DFT results

compound  symmetry  case  method  remark  result  experiment
HgO6Ta2  P42/mnm  -  HSE06  -  lattice constant a 4.895 Å; lattice constant c 9.561 Å; density 9.546 g/cm³; mean distance to the nearest neighbour 2.009 Å; shortest distance from Ta to its first shell of neighbours 1.965 Å; longest distance from Ta to its first shell of neighbours 2.017 Å  -
ordered In0.75Ga0.25As0.5Sb0.5  Fmm2  (001) biaxial strain, ε = -0.75%  PBEsol  -  lattice constant a 8.665 Å; lattice constant b 8.710 Å; lattice constant c 12.48 Å; density 5.692 g/cm³; mean distance to the nearest neighbour 2.591 Å; shortest distance from In to its first shell of neighbours 2.647 Å  -
Cu3GePd4  I4/mmm  -  r2SCAN  -  lattice constant a 4.323 Å; lattice constant c 11.58 Å; density 10.57 g/cm³; mean distance to the nearest neighbour 2.592 Å; shortest distance from Ge to its first shell of neighbours 2.592 Å; longest distance from Ge to its first shell of neighbours 3.057 Å  -
N7Nb4Ti3  R-3m  at 3 GPa  r2SCAN  -  lattice constant a 3.037 Å; lattice constant c 53.25 Å; density 7.183 g/cm³; mean distance to the nearest neighbour 2.155 Å; shortest distance from Ti to its first shell of neighbours 2.113 Å; longest distance from Ti to its first shell of neighbours 2.131 Å  -
Ag4Bi3O4S4Sb  I4mm  -  r2SCAN  -  lattice constant a 5.541 Å; lattice constant c 18.40 Å; density 8.067 g/cm³; mean distance to the nearest neighbour 2.460 Å  -
boron(III) chloride  P63/m  at 8 GPa  HSE06+D3  -  lattice constant a 5.500 Å; lattice constant c 5.621 Å; density 2.643 g/cm³; mean distance to the nearest neighbour 1.716 Å; mean distance from the Cl site to its first shell of neighbours 1.716 Å  BCl3 (hexagonal, P63) at ambient pressure: density 1.8 g/cm³ (calculated from unit cell)
Cl2HgO2Pb2  C2/m  -  r2SCAN+rVV10  -  lattice constant a 11.79 Å; lattice constant b 3.911 Å; density 7.882 g/cm³; mean distance to the nearest neighbour 2.421 Å; β of the conventional cell 123.1 °  -
Ru2Y3Zn4  C2/m  -  r2SCAN  -  lattice constant a 10.85 Å; lattice constant b 4.136 Å; lattice constant c 8.606 Å; density 6.942 g/cm³; mean distance to the nearest neighbour 2.665 Å; β of the conventional cell 115.1 °  -
CuNiYZn  R3m  -2% uniaxial strain parallel to [11-20]  r2SCAN  -  lattice constant a 4.167 Å; lattice constant c 13.60 Å; density 6.840 g/cm³; mean distance to the nearest neighbour 2.508 Å; shortest distance from Ni to its first shell of neighbours 2.408 Å; longest distance from Ni to its first shell of neighbours 3.009 Å  -
Be4HgSeTe4  Cm  at 4.5 GPa  HSE06  -  lattice constant a 20.67 Å; lattice constant b 3.914 Å; lattice constant c 5.575 Å; density 6.303 g/cm³; mean distance to the nearest neighbour 2.355 Å; mean distance from the Be site to its 4 nearest neighbours 2.360 Å  -
yttrium oxyorthogermanate  C2/c  -  r2SCAN  -  lattice constant a 14.89 Å; lattice constant b 6.838 Å; lattice constant c 10.46 Å; density 4.851 g/cm³; mean distance to the nearest neighbour 1.920 Å; β of the conventional cell 121.9 °  b = 6.829 Å (300 K, powder XRD, on the paper's own axes); Y2GeO5 (phase not stated): density 4.83 g/cm³
HfTiTl4Al6  Fmm2  -  r2SCAN  -  lattice constant a 8.461 Å; lattice constant b 8.463 Å; lattice constant c 13.86 Å; density 8.069 g/cm³; mean distance to the nearest neighbour 2.775 Å  -
C9H7N5  P-1  at 1.5 GPa  HSE06+D3  -  lattice constant a 5.554 Å; lattice constant b 6.933 Å; lattice constant c 10.97 Å; density 1.566 g/cm³; mean distance to the nearest neighbour 1.161 Å; shortest distance from H to its first shell of neighbours 1.077 Å  -
C5Si2Ti2W  R3m  at 7.5 GPa  r2SCAN  -  lattice constant a 3.142 Å; lattice constant c 40.57 Å; density 5.685 g/cm³; mean distance to the nearest neighbour 1.922 Å; shortest distance from Si to its first shell of neighbours 1.859 Å; longest distance from Si to its first shell of neighbours 1.907 Å  -
Al5CoNi4  P3m1  at 4 GPa  PBEsol  -  lattice constant a 2.683 Å; lattice constant c 19.50 Å; density 5.858 g/cm³; mean distance to the nearest neighbour 2.403 Å; shortest distance from Ni to its first shell of neighbours 2.385 Å; longest distance from Ni to its first shell of neighbours 2.683 Å  -
As2NNi2Sr2  C2/m  +1% uniaxial strain parallel to [001]  r2SCAN  -  lattice constant a 11.60 Å; lattice constant b 3.963 Å; lattice constant c 7.121 Å; density 5.708 g/cm³; mean distance to the nearest neighbour 2.209 Å; shortest distance from As to its first shell of neighbours 2.358 Å  -
Sn3Zr2SSe9  P3m1  -1.5% uniaxial strain along [11-20]  HSE06+D3  -  lattice constant a 3.776 Å; lattice constant c 31.60 Å; density 5.503 g/cm³; mean distance to the nearest neighbour 2.664 Å; shortest distance from Zr to its first shell of neighbours 2.675 Å; longest distance from Zr to its first shell of neighbours 2.690 Å  -
Fe3Ni2Pd2Pt  Amm2  (010) biaxial strain, ε = -0.5%  PBEsol  -  lattice constant a 2.618 Å; lattice constant b 14.84 Å; lattice constant c 5.166 Å; density 11.46 g/cm³; mean distance to the nearest neighbour 2.511 Å; shortest distance from Fe to its first shell of neighbours 2.444 Å  -
Y4S3O4  Amm2  at 1.5 GPa  HSE06  -  lattice constant a 8.099 Å; lattice constant b 3.749 Å; lattice constant c 11.98 Å; density 4.708 g/cm³; mean distance to the nearest neighbour 2.255 Å; shortest distance from Y to its first shell of neighbours 2.179 Å  -
BaF2  P4/nmm  -0.5% uniaxial strain along [110]  HSE06  -  lattice constant a 4.043 Å; lattice constant c 6.742 Å; density 5.284 g/cm³; mean distance to the nearest neighbour 2.608 Å; shortest distance from Ba to its first shell of neighbours 2.595 Å; longest distance from Ba to its first shell of neighbours 2.993 Å  unstrained BaF2 (cubic, Fm-3m): density 4.893 g/cm³ (298 K)
CdMnSe2  Cm  (001) biaxial strain, ε = +1.6%  r2SCAN  -  lattice constant a 7.441 Å; lattice constant b 4.327 Å; lattice constant c 7.269 Å; density 4.910 g/cm³; mean distance to the nearest neighbour 2.578 Å; shortest distance from Mn to its first shell of neighbours 2.542 Å  -
CsPdRbSe2  C2/m  ordered, space group C2/m, 71% unlike pairs  HSE06  -  lattice constant a 11.16 Å; lattice constant b 7.816 Å; lattice constant c 7.662 Å; density 5.104 g/cm³; mean distance to the nearest neighbour 2.935 Å  -
bismuth oxysulphide  Pnnm  at 1.5 GPa  HSE06  doubtful: the cell's symmetry or starting geometry may have kept it from a lower structure  lattice constant a 3.805 Å; lattice constant b 11.89 Å; lattice constant c 3.806 Å; density 9.297 g/cm³; mean distance to the nearest neighbour 2.467 Å; shortest distance from S to its first shell of neighbours 3.182 Å  Bi2O2S (Pnnm): a = 3.874 Å (X-ray diffraction, on the paper's own axes)
EuCa6  R-3  +2.4% biaxial strain in the (0001) plane  PBEsol  -  lattice constant a 16.52 Å; lattice constant c 3.699 Å; density 2.237 g/cm³; mean distance to the nearest neighbour 3.699 Å; shortest distance from Eu to its first shell of neighbours 3.699 Å; longest distance from Eu to its first shell of neighbours 3.808 Å  -